First-principles data

| Crystal | Space group | Case | Functional | Remark | Result | measured |
|---|---|---|---|---|---|---|
| CaSiTeO6 | P-6c2, #188 | under uniaxial strain of +4.5% in the [0001] direction, other dimensions fixed | r²SCAN | - | calculated band gap 4.2 eV | - |
| chalcostibite CuSbS2 | Pnma | +2.4% biaxial strain in the (100) plane | HSE | - | calculated band gap 1.3 eV | unstrained CuSbS2 (Pnma): band gap 1.4 eV (powder, diffuse reflectance) |
| MgYCo4 | F-43m, #216 | - | rVV10 | - | magnetic moment 0.8 μB/atom | - |
| RbNbSe3 | Cmc21 | -1% biaxial strain in the (001) plane | SevenNet-l3i5 (machine-learned potential) | without LO-TO splitting | highest zone-center phonon 298 cm-1 | - |
| CdAgBi | P6_3mc, #186 | - | rev-vdW-DF2 | - | elastic constant C33 64.18 GPa; elastic constant C44 12.11 GPa; Poisson's ratio (Hill average) 0.444 | - |
| MgSiPSb | I2_12_12_1, #24 | - | r²SCAN | without LO-TO splitting | highest zone-center phonon 433 cm-1 | - |
| RbK2ScCl6 | R-3, #148 | - | r²SCAN | doubtful | electron effective mass 6.11 m_e | - |
| Ti3Fe2Zn | P4/mmm, #123 | at 5 GPa | GGA-PBEsol | - | lowest optical phonon at the zone centre (negative if imaginary) 96.36 cm⁻¹ | - |
| NbB4 | Immm, #71 | cell parameters taken from CrB4 | r²SCAN | without LO-TO splitting | highest zone-center phonon 1124 cm-1 | - |
| AlB2N3 | P3m1, #156 | - | GGA-PBEsol | - | calculated smallest direct gap 4.029 eV | - |
| TiWCu | P4/nmm, #129 | +2.4% isotropic strain within the (110) plane | PET-MAD-S 1.6 (machine-learned potential) | - | volume 15 Å³/atom | - |
| BaPdSiGe2 | I4mm, #107 | +3% isotropic strain within the (100) plane | WC | - | density of states within about 0.2 eV of the Fermi level 0.388 states/eV per atom | - |
| Ba2GaO4 | I4/mmm | - | r²SCAN+SOC | - | volume 15 Å³/atom | - |
| HfAgSn | P63mc | - | GGA-PBEsol | - | elastic constant C33 149.1 GPa; elastic constant C44 52.71 GPa; Drude plasma energy (mean over directions) 3.193 eV; Drude plasma energy (in the basal plane) 2.195 eV; resistivity times mean free path, ρλ (mean over directions) 26.03 10⁻¹⁶ Ω m²; resistivity times mean free path, ρλ (in the basal plane) 51.88 10⁻¹⁶ Ω m² | - |
| Ti2RuZn | P4/mmm | - | rev-vdW-DF2 | - | elastic constant C13 124.7 GPa; elastic constant C33 189.6 GPa; elastic constant C44 81.48 GPa; Poisson's ratio (Hill average) 0.297; longitudinal speed of sound in a polycrystal 5.973 km/s; transverse speed of sound in a polycrystal 3.212 km/s | - |
| D03 Mg3Y | Fm-3m | - | LDA | - | volume 23 Å³/atom | - |
| Mn4BC | I422 | - | r²SCAN | doubtful: the cell and its end members may not have kept one structure | energy of mixing from Mn2B and Mn2C in the I4/mcm structure 93.79 meV/atom | - |
| Ir3PtCu4 | P4/mmm, #123 | - | HSE | - | calculated band gap 0.0 eV | - |
| HfPbSi2CGe3 | Cm, #8 | - | MACE-MPA-0 (machine-learned potential) | - | lowest optical phonon at the zone centre (negative if imaginary) 31.87 cm⁻¹ | - |
| Ta4Mo | R-3m | - | PET-OMAD-S (machine-learned potential) | - | lowest optical phonon at the zone centre (negative if imaginary) 108.8 cm⁻¹ | - |
| Ag2CdSnSTe3 | Cm, #8 | under uniaxial strain of -3% in the [010] direction, other dimensions fixed | PET-OMat-S (machine-learned potential) | without LO-TO splitting | highest zone-center phonon 280 cm-1 | - |
| TiCd2 | P4/nmm | - | HSE | doubtful: it includes the strain energy of another functional's geometry | formation energy 0.0 eV/atom | - |
| Mg2Ga3AlO8 | R3m, #160 | -0.75% isotropic strain within the (0001) plane | PET-OMAD-S (machine-learned potential) | - | mean lattice thermal conductivity at 300 K 16.41 W/(m K); lattice thermal conductivity across the c axis at 300 K 15.37 W/(m K); lattice thermal conductivity along the c axis at 300 K 18.50 W/(m K); mean lattice thermal conductivity at 300 K with a single isotope of each element 16.61 W/(m K) | - |
| CoGaGe | F-43m, #216 | - | LDA | - | elastic constant C44 52.92 GPa; Poisson's ratio (Hill average) 0.359; longitudinal speed of sound in a polycrystal 5.261 km/s; transverse speed of sound in a polycrystal 2.470 km/s; elastic Debye temperature 342.6 K | - |
| CaTiO3 | R-3 | - | evGW0@PBEsol | - | calculated band gap 6.3 eV | CaTiO3 (Pnma): band gap 3.4 eV (ceramic, approximate) |
| LiAlI4 | I-4, #82 | - | r²SCAN | doubtful | lattice constant c 11.58 Å | - |
| AlSb | F-43m | -3.6% biaxial strain in the (001) plane | r²SCAN | without LO-TO splitting | highest zone-center phonon 334 cm-1 | unstrained AlSb (F-43m): highest zone-centre phonon 319 cm⁻¹ (infrared reststrahlen reflectivity) |
| Sr3AsCl3 | Pm-3m, #221 | - | N12 | - | elastic constant C44 16.19 GPa; Poisson's ratio (Hill average) 0.229; longitudinal speed of sound in a polycrystal 4.324 km/s; transverse speed of sound in a polycrystal 2.564 km/s; elastic Debye temperature 268.0 K | - |
| Ge2SSe3 | Cm | -1.2% biaxial strain in the (001) plane | r²SCAN+D3(BJ) | - | longest distance from Ge to its first shell of neighbours 2.362 Å; strain normal to the (001) plane 0.473 % | - |
| CsKAuP | P21/m | - | r²SCAN+D3(BJ)-ATM | doubtful | hole mass (harmonic mean over directions) 2.802 m_e | - |
| Na2LiBrI2 | Cmcm, #63 | - | r²SCAN | - | mean distance from Li to its 6 nearest neighbours 3.057 Å | - |
| IrPdCuGa | F-43m | - | optB88-vdW | without LO-TO splitting | highest zone-center phonon 209 cm-1 | - |